When B2 ScAl [Pm-3m] is calculated with PBEsol, the V/N is 18.7 Å³/atom. We ran PET-MAD-S 1.6 (machine-learned potential) on Nb₅ZrN₆ [Cmmm, no. 65] (at 3 GPa) and found that its V/N is 11.0 Å³/atom. When ZnO [P4₂/mnm, no. 136] (-1% uniaxial strain along [001]) is calculated with RPBE (remark: without LO-TO splitting), the ω_max(Γ) is 562 cm⁻¹. In the lab, unstrained ZnO (P63mc) shows a highest zone-centre phonon of 551.7 cm⁻¹ (single crystal, 10 K, inelastic neutron scattering). We ran PBEsol on NiVSi [F-43m, no. 216] (on the lattice of TaNiSi) and found that its Debye temperature Θ_D from the average sound velocity is 472.9 K. When a sheet of Hf2ZrS2Se4 (+1% biaxial strain in its plane) is calculated with PBE, the theoretical min. direct gap is 0.816 eV. We ran PBE on Ag₆STeI₂ [C2, no. 5] (-2.25% uniaxial strain along [001]) and found that its hole effective mass (harmonic mean over directions) is 0.822 m0, its strain-induced change in total energy is 0.726 meV per atom and its axial stress under uniaxial loading (tensile positive) is -0.400 GPa. When Mo₃WTe₈ [Pmm2, no. 25] is calculated with optB86b-vdW (remark: doubtful: it includes the strain energy of another functional's geometry), the ΔE_f is -0.19 eV/atom. We ran PBEsol on TaBiBa₂Se₆ [Fm-3m, no. 225] and found that its ΔE_f is -0.99 eV/atom. When BP [P6₃/mmc, no. 194] is calculated with optB88-vdW, the V/N is 16.4 Å³/atom. As measured, BP (F-43m) has a volume of 11.77 Å³/atom (diffraction). When HgZn3Se2Te2 [P3m1] is calculated with PBE (remark: without LO-TO splitting), the ω_max(Γ) is 205 cm⁻¹. We ran PBEsol on Mo₂NbEr [P2/m, no. 10] (on the lattice of ZrNbMo2) and found that its D(E) averaged from about 0.2 eV below to about 0.2 eV above E_F is 1.772 states/eV per atom, its spin polarisation of the electronic states near the Fermi level is -46.67 % and its maximum local spin moment is 2.593 μB. We ran PBE on Ga₂AlIn₃P₆ [P31m, no. 157] and found that its hole effective mass (harmonic mean over directions) is 0.222 m0.